First-principles data

When CdPtPd$_{2}$ (P4/mmm) is calculated with PET-OMat-S (machine-learned potential), the isotropic shear modulus μ (Hill approximation) is 40.43 GPa, the VRH Young's modulus is 111.4 GPa, the stiffness matrix element C11 is 187.2 GPa, the stiffness matrix element C12 is 127.4 GPa, the stiffness matrix element C13 is 142.8 GPa and the stiffness matrix element C33 is 171.3 GPa.

When Sn$_{2}$Cd$_{3}$SeTe$_{4}$ (Cm) is calculated with PET-MAD-S 1.6 (machine-learned potential), the bulk modulus is 26 GPa.

We ran HSE06+D3 on C$_{4}$H$_{5}$N$_{3}$O$_{2}$ (P1) (under uniaxial strain of -2% in the [010] direction) and found that its distance from carbon to the furthest atom in its first coordination sphere is 1.411 Å and its strain averaged over the two transverse directions is 0.310 %.

When Pd$_{9}$Ni$_{2}$Au (P4/mmm) (external pressure of 6 GPa) is calculated with DFT (PBEsol), the average volume per atom is 13.7 Å³ per atom.

We ran optB86b-vdW on ZrRu3N4 (Cmmm) (at 6 GPa) and found that its near-Fermi-level density of states (DOS, window half-width ≈ 0.2 eV) is 0.940 states/eV per atom.

When BeZn$_{3}$SeTe$_{3}$ (Amm2) is calculated with TASK, the hole effective mass (harmonic mean over directions) is 0.303 m0.

When CaPb3Ge2O8 (C2) (+1% uniaxial strain along [010], other dimensions held) is calculated with DD-r²SCANH, the calculated band gap is 4.83 eV.

We ran DFT (PBEsol) on Y$_{3}$SiN (Cmcm) and found that its average volume per atom is 20.1 Å³ per atom.

When NiRhAl$_{4}$ (P3m1) is calculated with DFT-LDA (remark: doubtful: it includes the strain energy of another functional's geometry), the formation enthalpy is -0.39 eV per atom.

When CH$_{6}$BF$_{4}$N$_{3}$ (R3m) (external pressure of 2 GPa) is calculated with rVV10 (remark: doubtful), the CBM effective mass is 2.24 m0.

We ran hybrid DFT (HSE06) on wurtzite-stannite Cu$_{2}$CdGeS$_{4}$ ((010) biaxial strain, ε = -1%) and found that its average volume per atom is 19.9 Å³ per atom. Measurements on unstrained Cu2CdGeS4 (Pmn21) find a volume of 19.85 Å³/atom (diffraction).

When B2 TiRu (under uniaxial strain of -1.5% in the [111] direction) is calculated with WC, the near-Fermi-level density of states (DOS, window half-width ≈ 0.2 eV) is 0.266 states/eV per atom, the mean carrier speed at the Fermi energy is 6.832 10⁵ m/s, the strain energy is 2.792 meV atom⁻¹ and the σ (uniaxial, tension positive) is -3.859 GPa.

When AlGeTaO6 (P42nm, no. 102) is calculated with TM, the CBM effective mass is 0.73 m0.

When Pd3Cu2 (R-3m) is calculated with DFT (r2SCAN), the stiffness matrix element C33 is 282.6 GPa, the stiffness matrix element C44 is 49.20 GPa, the Poisson's ratio from the Hill-averaged bulk and shear moduli is 0.354, the polycrystalline longitudinal sound velocity is 4.814 km/s, the polycrystalline transverse sound velocity is 2.289 km/s and the Debye temperature from elastic constants is 320.4 K.

When Ba3SrNb2O9 (P-3m1) (+2.4% uniaxial strain along [11-20]) is calculated with hybrid DFT (HSE06), the calculated smallest direct gap is 4.418 eV.

We ran SevenNet-l3i5 (machine-learned potential) on NbTaInC (P-3m1) (lattice fixed to that of NbVInC) and found that its isotropic shear modulus μ (Hill approximation) is 74.04 GPa, its VRH Young's modulus is 199.6 GPa, its stiffness matrix element C11 is 294.3 GPa, its stiffness matrix element C12 is 155.0 GPa, its stiffness matrix element C13 is 186.7 GPa and its stiffness matrix element C33 is 331.7 GPa.